Calculated properties

| Compound | Space group | System | Method | Result | measured |
|---|---|---|---|---|---|
| hexagonal magnesium diboride | - | under uniaxial strain of +1.6% in the [0001] direction | r2SCAN | average volume per atom 10 Å^3/atom | unstrained MgB2 (P6/mmm): volume = 9.68 Å³/atom (diffraction) |
| body-centered tetragonal indium | - | pressure: 1 GPa | PBEsol | ρ_calc 7.610 g/cm^3; relative change in volume ΔV/V_0 -2.121 % | In (face-centred tetragonal, I4/mmm) at ambient pressure: density = 7.31 g/cm³ (293 K) |
| Li2ZnGe | F-43m | - | LDA | average volume per atom 13 Å^3/atom | volume = 14.28 Å³/atom (diffraction) |
| AuCu I | - | pressure: 6 GPa | PBE | density of states N(E) averaged over approximately E_F ± 0.2 eV 0.307 states/eV per atom; mean Fermi velocity ⟨v_F⟩ 10.97 10⁵ m/s | - |